{"formula": "Ti2N2O", "sg": "Cc", "xc": "PBE", "remark": "doubtful", "hole mass (harmonic mean over directions) [m_e]": 1.430}
{"formula": "cubic AlP", "xc": "r2SCAN", "hole mass (harmonic mean over directions) [m_e]": 0.364}
{"formula": "θ-Al2O3", "sg": "C2/m", "case": "+4.5% uniaxial strain along [010]", "xc": "PBEsol", "hole mass (harmonic mean over directions) [m_e]": 5.939}
{"formula": "BaSrHf2O6", "sg": "Pmm2", "case": "ε_biax = +1% in the (100) plane", "xc": "r2SCAN", "remark": "doubtful", "hole mass (harmonic mean over directions) [m_e]": 1.321, "energy relative to the unstrained cell [meV/atom]": 3.409, "mean in-plane stress, positive in tension [GPa]": 3.742}
{"formula": "InGaAlAs3", "sg": "P3m1", "xc": "r2SCAN", "hole mass (harmonic mean over directions) [m_e]": 0.140}
{"formula": "PbSiF6", "sg": "R-3", "xc": "PBEsol", "remark": "doubtful", "hole mass (harmonic mean over directions) [m_e]": 4.342}
{"formula": "wurtzite ZnS", "sg": "P6_3mc", "case": "ε_biax = -0.75% in the (10-10) plane", "xc": "SCAN", "hole mass (harmonic mean over directions) [m_e]": 0.536, "energy relative to the unstrained cell [meV/atom]": 1.386, "mean in-plane stress, positive in tension [GPa]": -1.106, "expt.": "unstrained ZnS (P63mc): hole mass = 1.4 m_e (along c, top)"}
{"formula": "Si5GeN8", "sg": "Pm", "xc": "GFN1-xTB (tight binding)", "hole mass (harmonic mean over directions) [m_e]": 1.837}
{"formula": "Li2TaVO6", "sg": "P4/m", "xc": "PBE", "remark": "doubtful", "hole mass (harmonic mean over directions) [m_e]": 1.880}
{"formula": "Sc3GaO6", "sg": "R3", "case": "on the lattice of In3GaO6", "xc": "PBEsol", "hole mass (harmonic mean over directions) [m_e]": 1.138}
{"formula": "rock-salt PbSe", "sg": "Fm-3m", "case": "+1.6% biaxial strain in the (001) plane, other dimensions held", "xc": "r2SCAN", "hole mass (harmonic mean over directions) [m_e]": 0.151, "energy relative to the unstrained cell [meV/atom]": 6.141, "mean in-plane stress, positive in tension [GPa]": 2.034, "expt.": "unstrained PbSe (Fm-3m): hole mass = 0.34 m_e (weighted average)"}
{"formula": "Ta2O5", "sg": "Pmm2", "case": "ε_biax = -1% in the (001) plane", "xc": "r2SCAN+rVV10", "hole mass (harmonic mean over directions) [m_e]": 1.834}
{"formula": "Ga3PAs2", "sg": "P3m1", "xc": "PBE", "hole mass (harmonic mean over directions) [m_e]": 0.086}
{"formula": "Ag2TaNbO6", "sg": "R-3", "xc": "r2SCAN+rVV10", "hole mass (harmonic mean over directions) [m_e]": 1.758}
{"formula": "Mg2HfTiO6", "sg": "Fm-3m", "xc": "PBE", "remark": "doubtful", "hole mass (harmonic mean over directions) [m_e]": 1.521}
{"formula": "HfZrGe2O8", "sg": "C2/m", "case": "ε = +1.5% along [010], all other strain components zero", "xc": "r2SCAN", "hole mass (harmonic mean over directions) [m_e]": 1.711}
{"formula": "SnZrSi2O8", "sg": "I-4m2", "xc": "PBE", "hole mass (harmonic mean over directions) [m_e]": 2.358}
{"formula": "In3TeSeS", "sg": "Cm", "case": "at 1.5 gigapascals", "xc": "LDA", "remark": "doubtful: the gap is so narrow that the bands may be inverted", "hole mass (harmonic mean over directions) [m_e]": 0.172}
{"formula": "Ga5InN6", "sg": "P3m1", "case": "ε_biax = +1% in the (0001) plane", "xc": "PBE", "hole mass (harmonic mean over directions) [m_e]": 0.482, "energy relative to the unstrained cell [meV/atom]": 2.618, "mean in-plane stress, positive in tension [GPa]": 3.337}
{"formula": "NaLiNb2O6", "sg": "R3", "case": "-2.4% uniaxial strain along [0001], other dimensions held", "xc": "r2SCAN", "hole mass (harmonic mean over directions) [m_e]": 2.699}
{"formula": "ZrPtS4", "sg": "P2/m", "case": "ε_biax = +0.75% in the (100) plane", "xc": "rev-vdW-DF2", "hole mass (harmonic mean over directions) [m_e]": 0.568, "energy relative to the unstrained cell [meV/atom]": 0.897, "mean in-plane stress, positive in tension [GPa]": 1.011}
{"formula": "Cu2GaAlSe4", "sg": "I-4", "case": "ε = +3% along [100], all other strain components zero", "xc": "GLLB-SC", "hole mass (harmonic mean over directions) [m_e]": 0.299}
{"formula": "Sr2HfTiO6", "sg": "P4/mmm", "xc": "PBE", "remark": "doubtful", "hole mass (harmonic mean over directions) [m_e]": 1.218}
{"formula": "ScInGeSiO7", "sg": "P1", "xc": "LDA", "hole mass (harmonic mean over directions) [m_e]": 1.934}
{"formula": "ScPb2TaO6", "sg": "Pmm2", "xc": "r2SCAN+rVV10", "remark": "doubtful", "hole mass (harmonic mean over directions) [m_e]": 0.549}
{"formula": "BaSrScTaO6", "sg": "P4_2/mmc", "xc": "PBE", "remark": "doubtful", "hole mass (harmonic mean over directions) [m_e]": 1.281}
{"formula": "Y5InN6", "sg": "C2/m", "xc": "PBE", "hole mass (harmonic mean over directions) [m_e]": 0.516}
{"formula": "NaMnBi", "sg": "P4/nmm", "xc": "LDA", "hole mass (harmonic mean over directions) [m_e]": 0.261, "largest spin moment on one atom [μB]": 3.712, "expt.": "ordered moment = 4.5 μB (for Mn, give or take 0.1, at 16 K, by neutron diffraction)"}
{"formula": "Mg5Cd3Se8", "sg": "P222", "xc": "WC", "hole mass (harmonic mean over directions) [m_e]": 0.387, "shear modulus (Hill average) [GPa]": 14.93, "Young's modulus (Hill average) [GPa]": 40.95}
{"formula": "GeSSe", "case": "isolated sheet, fixed SnSSe cell", "xc": "PBE", "remark": "doubtful", "hole mass (harmonic mean over directions) [m_e]": 0.459}
{"formula": "orthorhombic tridymite (SiO2)", "sg": "C222_1", "xc": "GLLB-SC", "remark": "doubtful", "hole mass (harmonic mean over directions) [m_e]": 2.630}
{"formula": "Al2Ga4P3As3", "sg": "P1", "case": "ε = -3% along [010], all other strain components zero", "xc": "r2SCAN", "hole mass (harmonic mean over directions) [m_e]": 0.236, "energy relative to the unstrained cell [meV/atom]": 9.831, "uniaxial stress, positive in tension [GPa]": -4.981}